DFT results

AlAsB₂P₂ in Imm2 / PET-OMAD-S (machine-learned potential) / volume per atom: 14.8 Å³ per atom
BaCaF4 in R-3m / PBEsol / volumetric mass density: 4.282 g/cm3 / average nearest-neighbor distance ⟨d_NN⟩: 2.407 angstrom / lattice parameter a: 4.130 angstrom / unit cell dimension c: 19.96 angstrom / ⟨d_NN⟩ (Ba site, 8-fold coordination): 2.613 angstrom
CaGeH₄ in P6̄m2 / LDA / mean density of states in a window of roughly ±0.2 eV centred on E_F: 0.095 states/eV per atom
BiO₄Sb in P4̄m2, at 8 GPa / MACE-MPA-0 (machine-learned potential) / volume per atom: 12.2 Å³ per atom; vs experiment: BiO4Sb (C2/c) at ambient pressure: volume 12.86 Å³/atom (293 K, diffraction)
In2Al3NP4 in Cm / GFN1-xTB (tight binding) / volume per atom: 21.2 Å³ per atom
ScSb3Se2Te4 in Pm / PBE+D3(BJ) / ⟨d_NN⟩ (Sc site, 6-fold coordination): 2.843 angstrom
In2PN in P-4m2 / PET-OMAD-S (machine-learned potential) / volume per atom: 20.0 Å³ per atom
ordered Ge₀.₂₅Si₀.₇₅ in C2/m, at 3 GPa / r²SCAN / min. optical phonon freq. at Γ (imag. as negative): 96.55 cm-1